BaMg2S3 in Immm / strained cells' stresses (r2SCAN) / longitudinal elastic modulus (AMSET input): 103 GPa
In4Bi3As in Pm-3m / r2SCAN+rVV10 / energy width of the hyperbolic regime: 0.00 eV / CIELAB chroma: 1 / CIE L*: 92 / red–green coordinate a*: -1 / CIE b*: 0.0 / plasma energy (minimum over polarisation directions): 7.09 eV
CaZn2P2 in P-3m1 / HSE06 / calculated smallest direct band-gap energy Eg,dir: 1.94 eV
BaSiN2 in Cmce / r2SCAN+rVV10 / calculated E_gap: 3.4 eV; vs expt.: band gap = 4.1 eV (powder, diffuse reflectance)
Ba2SeO5 in Pnma / HSE06+D3 / calculated smallest direct band-gap energy Eg,dir: 4.84 eV / calculated band-gap energy (incl. SOC): 4.84 eV / density: 5.99 g/cm3 / ΔE vs. competing phases: 35 meV atom⁻¹
Ca3Al in Pnma / r2SCAN, from the Fermi surface / mean free-carrier plasma frequency ωpl: 1.28 eV
K2CuNbS4 in Fddd / perturbation theory (r2SCAN) / ion-clamped dielectric constant passed to AMSET: 4.4
AuInO2 in P63/mmc / r2SCAN / bulk modulus B0: 140 GPa
ZnAl2GeN4 in Pmn21 / an optimally tuned hybrid with spin-orbit coupling / calculated E_gap: 4.9 eV
La2Pt4Al3 in Cmce, (021) surface / r2SCAN / electron work function: 3.1 eV
Y2CdN in Cmcm / r2SCAN, at 300 K with vibrations / equilibrium volume at room temperature (r2SCAN + phonons): 20.43 Å³/atom
orthorhombic SiAs2 in Pbam / strained cells' levels (r2SCAN, without spin-orbit coupling) / deformation potential constant for holes: 3.3 eV
Zn5SeS4 in I-4m2 / r2SCAN / modulus of elasticity in shear: 34 GPa / Young's modulus: 90 GPa
CuMg2AlSe4 in Pmn21 / r2SCAN+rVV10 / density: 3.99 g/cm3 / ΔE vs. competing phases: 28 meV atom⁻¹ / E_coh: 3.87 eV/atom
PbCu2CdTe3S in Cm / r2SCAN+rVV10 / thermal-conductivity-weighted median phonon mean free path at room temperature from r2SCAN BTE calculations: 58.3 nm / four-phonon (4ph) share of scattering among the phonons responsible for heat transport at room temperature from the Peierls–Boltzmann equation in r2SCAN: 16.5 %
ScPt2In2 (011) in Pmmn / r2SCAN+rVV10 / electron work function: 3.6 eV
Mn3Ir in P63/mmc / r2SCAN / calculated E_gap: 0.0 eV; vs expt.: Mn3Ir (L12 (AuCu3 type), Pm-3m): band gap = 0 eV (metallic, no gap)
2H-AgGaO2 / r2SCAN / bulk modulus B0: 160 GPa; vs expt.: AgGaO2 (3-layer polytype, R-3m): bulk modulus = 169 GPa (powder, synchrotron XRD to 9.7 GPa)
triclinic FeVO4 / Boltzmann equation in r2SCAN+U (remark: without scattering by spins) / lattice thermal conductivity anisotropy κ_max/κ_min at room temperature (r2SCAN+U, BTE): 1.16 / smallest principal value of the r2SCAN+U lattice thermal conductivity tensor at room temperature: 3.21 W/m·K / average lattice thermal conductivity at room temperature from the Boltzmann transport equation with r2SCAN+U: 3.47 W/m·K
K2BeSnTe4 in I-42m / r2SCAN / modulus of elasticity in shear: 12 GPa / Young's modulus: 31 GPa
Ba4Y2Fe2O11 in Pmc21, species: O2, start: crystal / r2SCAN+U (remark: the crystal is unstable) / energy cost of O2 loss: 0.02 eV per molecule
SnGeS4 in P2/m / vdW-DF3-opt2 / V/N: 21 Å³/atom
NiTiTeO6 in P312 / r2SCAN+U / V/N: 11 Å³/atom
Y3ZnS2 in Immm / anisotropic Eliashberg theory in r2SCAN / anisotropic Eliashberg Tc (r2SCAN, with any spin-orbit correction): 0.0 K